First-principles data

r²SCAN run on tetragonal Ni4Ti3 (I4/mmm, No. 139) finished: cell volume per atom = 13 Å3/atom; vs measured: Ni4Ti3 (R-3): volume 13.03 Å³/atom (293 K, diffraction)
GGA-PBEsol run on tetragonal hafnium silicate (HfSiO4) (I4_1/amd, No. 141), under uniaxial strain of -1.5% in the [110] direction finished: cell volume per atom = 11 Å3/atom; vs measured: unstrained HfSiO4 (I41/amd): volume 10.73 Å³/atom (diffraction)
r²SCAN run on orthorhombic HgIn4Te3 (Cmmm, No. 65) finished: cell volume per atom = 30 Å3/atom
GGA-PBEsol run on orthorhombic NiPdCo2Ru4 (Amm2, No. 38) finished: cell volume per atom = 12 Å3/atom
HSE run on rhombohedral Pb5Au2 (R-3m, No. 166), pressure: 1.5 GPa finished: cell volume per atom = 28 Å3/atom
rev-vdW-DF2 run on monoclinic Ge4SeTe3 (Pm, No. 6), under uniaxial strain of -0.8% in the [100] direction finished: cell volume per atom = 27 Å3/atom
r²SCAN run on monoclinic Lu6Se5 (C2/m, No. 12) finished: cell volume per atom = 23 Å3/atom
GGA-PBEsol run on orthorhombic Pd5Co (Amm2, No. 38) finished: cell volume per atom = 14 Å3/atom
Buckingham (force field) run on fluorite titanium dioxide finished: cell volume per atom = 9 Å3/atom; vs measured: TiO2 (P42/mnm): volume 10.41 Å³/atom (diffraction)
r²SCAN run on cubic ZnPb3S4 (P-43m, No. 215) finished: cell volume per atom = 31 Å3/atom
GAM run on Zr5B4 (R-3m) finished: cell volume per atom = 15 Å3/atom
rev-vdW-DF2 run on monoclinic ZrHf2Se4Te2 (Cm, No. 8), pressure: 8 GPa finished: cell volume per atom = 23 Å3/atom